Simulation summary

Q: What does DD-RSH-CAM with spin-orbit coupling give for ZrCuSiAs-type LaZnAsO in P4/nmm?
A: The computed excess of the smallest direct bandgap over the fundamental bandgap at the DD-RSH-CAM level is 0.00 eV.

Task: estimate the Boltzmann equation in r2SCAN result for verbeekite (PdSe$_2$).
Answer: proportion of κ$_L$ due to wave-like phonon tunnelling at room temperature (Boltzmann equation, r2SCAN) 0.72 %, anisotropy factor κ$_{lat}$(max)/κ$_{lat}$(min) at room temperature from the BTE with the r2SCAN meta-GGA 2.33, lowest principal lattice thermal conductivity at room temperature from the phonon Boltzmann equation with r2SCAN force constants 4.92 W/mK, mean phonon Γ/ω at room temperature (r2SCAN BTE) 0.63 % and average lattice thermal conductivity at room temperature (r2SCAN) 8.3 W/mK
As measured, PdSe2 (Pbca) has a thermal conductivity of 25.35 W/(m K) (nanostructure, 7.2 nm, in the basal plane, 295 K, micro-Raman thermometry).

Task: estimate the DFT-r2SCAN result for Th3P4-type La$_3$Te$_4$.
Answer: mean atomic volume 32.7 Å³ per atom
In the lab, it shows a volume of 31.79 Å³/atom (diffraction).

Q: What does DFT-HSE06 give for TiBaOF4 in Pbcn, orthorhombic?
A: The mean atomic volume is 15.7 Å³ per atom.
In experiments on TiBaOF4 (Pbcm), the volume is 14.02 Å³/atom (diffraction).

Q: What does DFT-r2SCAN give for YZrN in P$\bar{6}$m2?
A: The net spin moment is 0.00 Bohr magnetons per atom.

Task: estimate the DD-RSH-CAM with spin-orbit coupling result for Cu4HfTe4 in I-42m.
Answer: computed excess of the smallest direct bandgap over the fundamental bandgap at the DD-RSH-CAM level 0.24 eV

Q: What does r2SCAN+U give for BaSr$_3$Mn$_4$O$_{12}$ in P$\bar{6}$m2?
A: The phonon mean free path at 50% cumulative lattice thermal conductivity at room temperature (BTE, r2SCAN+U) is 4.1 nm and the four-phonon contribution to the total scattering rate of heat-carrying phonons at room temperature (BTE, r2SCAN+U) is 18.2 %.

Q: What does r2SCAN+U give for LiMn2O(PO4)2 in Pnma?
A: The E$_{form}$ is -2.29 eV atom⁻¹.